Calculated properties

CaAlGa₃O₇ (#1), +2% uniaxial strain along [010], other dimensions held by HSE06 -> calculated VBM–CBM gap 4.63 eV
InGa₂AlP₂As₂ (#8) by TM -> calculated VBM–CBM gap 1.16 eV
Cd₂Mg₃ZnO₆ (#1) by HSE06 -> calculated VBM–CBM gap 2.76 eV
Sr₂SiF₈ (#12), +3% uniaxial strain along [001] by r²SCAN+D4 -> calculated VBM–CBM gap 7.54 eV
wurtzite ZnTe (P63mc) by HSE06 -> calculated VBM–CBM gap 2.39 eV; vs experimental value: ZnTe (P63mc): band gap = 2.3 eV (nanostructure, micro-photoluminescence of single nanowires at room temperature)
Sr₂CN₂BrI (#8) by HISS+SOC -> calculated VBM–CBM gap 5.49 eV
Cs₂AuH (#166) by MS1 -> calculated VBM–CBM gap 2.43 eV
Y2Hf2RuIr3 (I4mm) by HSEsol -> calculated VBM–CBM gap 0.00 eV
Cs₂PtH₆ (#225) by r2SCAN -> calculated VBM–CBM gap 4.23 eV
Li4AuNI2 (Immm) by DD-r²SCANH -> calculated VBM–CBM gap 2.72 eV
TiMnIrSn (#216) by mBEEF -> calculated VBM–CBM gap 0.63 eV
Li3NbS3Te (R3m) by DSH -> calculated VBM–CBM gap 4.33 eV
ZnMoO4 (P21/c), -1.5% biaxial strain in the (001) plane, other dimensions held by HISS -> calculated VBM–CBM gap 6.52 eV; vs experimental value: unstrained ZnMoO4 (wolframite, P2/c): band gap = 3.22 eV
ScAgO₂ (#194), -0.5% biaxial strain in the (0001) plane by rVV10 -> calculated VBM–CBM gap 2.22 eV; vs experimental value: unstrained ScAgO2 (R-3m): optical gap = 3.8 eV (powder, diffuse reflectance)
cinnabar-type HgTe by optB88-vdW -> calculated VBM–CBM gap 0.38 eV; vs experimental value: HgTe (F-43m): band gap = 0 eV (a semimetal, at an unstated temperature)
BaPbF₂Br₂ (#99) by DD-r²SCANH -> calculated VBM–CBM gap 5.22 eV
Na3BaCa2P2Sb (Amm2) by HSE06 -> calculated VBM–CBM gap 1.39 eV
TiTaPtAl5 (Pmm2) by HSE06 -> calculated VBM–CBM gap 0.00 eV
K₂Sn₂TeSe₅ (#1) by HSE06 -> calculated VBM–CBM gap 1.86 eV
A-type La₂O₃, -1.5% uniaxial strain along [1-100] by mBEEF -> calculated VBM–CBM gap 4.34 eV; vs experimental value: unstrained La2O3 (P-3m1): band gap = 6.0 eV (indirect, approximate)
Rb₂LaBiS₄ (#10) by HSE06 -> calculated VBM–CBM gap 2.67 eV
NiAuIn (F-43m) by HSE06 -> calculated VBM–CBM gap 0.00 eV
CsLiTeBr₆ (#149) by HSE12 -> calculated VBM–CBM gap 3.56 eV
Lu₄N₂O₃ (#12) by PBEsol -> calculated VBM–CBM gap 1.78 eV
Na₂AgScCl₆ (#148) by HSE06 -> calculated VBM–CBM gap 4.60 eV
1T-HfSe2 (P-3m1), +0.8% uniaxial strain along [1-100] by DD-PBE0 -> calculated VBM–CBM gap 1.02 eV; vs experimental value: unstrained HfSe2 (P-3m1): band gap = 1.1 eV
CoCuCrS₄ (#16) by BEEF-vdW -> calculated VBM–CBM gap 0.00 eV
B19 MoIr (Pmma), +1% biaxial strain in the (001) plane by HSEsol+SOC -> calculated VBM–CBM gap 0.00 eV; vs experimental value: unstrained MoIr (Pmma): band gap = 0 eV (a metal, no gap)
AgPN₂ (#122) by BLYP -> calculated VBM–CBM gap 1.86 eV
La₄SnS₃ (#139) by rev-vdW-DF2 -> calculated VBM–CBM gap 0.00 eV
Al₂TeSeAt₂ (#2) by rVV10 -> calculated VBM–CBM gap 1.04 eV
BaSe₂S (#9) by DD-PBE0+SOC -> calculated VBM–CBM gap 2.62 eV